Simulation summary

We ran hybrid DFT (HSE06) on orthorhombic GeMgPb₂Te₄ (Cmmm, no. 65) and found that its computed energy band gap is 0.25 eV.
We ran OFR2 on hexagonal CScSeY (P6₃mc, no. 186) and found that its cell volume per atom is 18.0 A^3/atom.
We ran PET-OMat-S (machine-learned potential) on orthorhombic AuCaIrLa (Amm2, no. 38) and found that its shear modulus (VRH average) is 26.60 GPa, its VRH-averaged elastic modulus E is 70.59 GPa, its Voigt-Reuss-Hill Poisson ratio ν_VRH is 0.327, its longitudinal sound velocity v_l (polycrystalline) is 3.304 km/s, its transverse elastic wave velocity in the polycrystal is 1.676 km/s and its Θ_D (elastic) is 191.5 K.
When NaCl-type CuH is calculated with DFT-LDA (remark: doubtful), the Voigt-Reuss-Hill Poisson ratio ν_VRH is 0.398, the longitudinal sound velocity v_l (polycrystalline) is 5.317 km/s, the transverse elastic wave velocity in the polycrystal is 2.193 km/s and the Θ_D (elastic) is 390.7 K.
Experiment gives BiClTe (hexagonal layered low-pressure phase, P63mc) a bulk modulus of 29 GPa (high-pressure powder XRD). We ran r²SCAN+D3(BJ) on trigonal BiClTe (P3m1, no. 156) and found that its bulk modulus is 23 GPa.
We ran DFT-LDA on rhombohedral Co₃IrTaTi (R3m, no. 160) and found that its magnetization M is 0.37 Bohr magnetons per atom.
We ran DFT (r2SCAN) on orthorhombic Cu₄In₃Sb (Cmmm, no. 65) and found that its density ρ is 7.732 g/cm³, its average nearest-neighbor distance is 2.666 Å, its a-axis lattice constant is 6.355 Å, its b-axis lattice constant is 11.33 Å, its c is 4.298 Å and its average distance from the Cu site to its 6 nearest neighbors is 2.727 Å.
We ran DFT (PBEsol) on Sr4SeTe3 (Cmmm) (-1.2% uniaxial strain along [100]) and found that its computed energy band gap is 1.55 eV.
When β-Bi₂O₃ is calculated with MN12-L, the electron effective mass is 0.35 m0.
Experiment gives Cr5B3 (I4/mcm) a volume of 9.91 Å³/atom (diffraction). We ran SCAN+rVV10 on Cr5B3 (I4/mcm) and found that its cell volume per atom is 8.9 A^3/atom.
We ran optPBE-vdW on monoclinic S₂Se₄Sn₂Zr (Cm, no. 8) (4 GPa) (remark: doubtful: the gap is so narrow that the bands may be crossed or inverted) and found that its computed min. direct gap is 0.409 eV.
We ran r²SCAN+rVV10 on monoclinic Br₆MnRu (C2/m, no. 12) and found that its E_form is -0.86 eV per atom.
We ran ωB97X on monoclinic BaCd₂Cs₂Se₄ (C2/m, no. 12) and found that its computed energy band gap is 6.56 eV.
When tetragonal GeNbTa (I4/mmm, no. 139) is calculated with SevenNet-0 (machine-learned potential), the E_form is -0.31 eV per atom.
When tetragonal GeTa₂ (I4/mmm, no. 139) is calculated with PET-OMat-S (machine-learned potential), the bulk modulus is 183 GPa.
When β-MoSi₂ (P6₂22, no. 180) (-3% uniaxial strain parallel to [0001]) is calculated with PBEsol+DMFT, the maximum PM-phase persistent d-shell moment is 0.000 μB and the maximum short-time (τ = 0) d-shell moment is 1.670 μB.
When Cd5Hg3Se6Te2 (R3m) is calculated with PET-MAD-S 1.6 (machine-learned potential), the bulk modulus is 44 GPa.
When Pt2Ni3CuAl6 (Amm2) is calculated with PET-OMat-S (machine-learned potential), the wavenumber of the lowest-lying optical phonon at the Brillouin zone centre (negative if imaginary) is 52.89 cm-1.
We ran DFT-LDA on IrCo7 (Fm-3m) and found that its mean density of states in a window of roughly ±0.2 eV centred on E_F is 1.538 states/eV per atom, its spin polarization near the Fermi level is -37.85 % and its largest local magnetic moment (spin contribution) is 1.815 μB.
We ran PET-OMat-S (machine-learned potential) on cubic MnPt₂Sn (Fm3̄m, no. 225) and found that its E_form is -0.36 eV per atom.
We ran DFT-LDA on tetragonal CeNi₂P₂ (I4/mmm, no. 139) and found that its mean density of states in a window of roughly ±0.2 eV centred on E_F is 1.113 states/eV per atom.
We ran PET-OMat-S (machine-learned potential) on Hf3IrPdIn3 (P-6) (+2% biaxial strain in the (11-20) plane) and found that its total energy per atom referenced to zero strain is 8.045 meV per atom and its mean in-plane stress σ_∥ (positive = tensile) is 3.044 GPa.
We ran r²SCAN+D3(BJ) on trigonal Pt₂S₂Se₄Sn (P3̄m1, no. 164) and found that its cell volume per atom is 22.0 A^3/atom.
When triclinic C₁₀H₂₀MgO₁₂ (P1̄, no. 2) is calculated with PET-OMat-S+D3(BJ) (machine-learned potential) (remark: without LO-TO splitting), the maximum zone-center phonon frequency (no LO-TO splitting) is 3510 cm-1.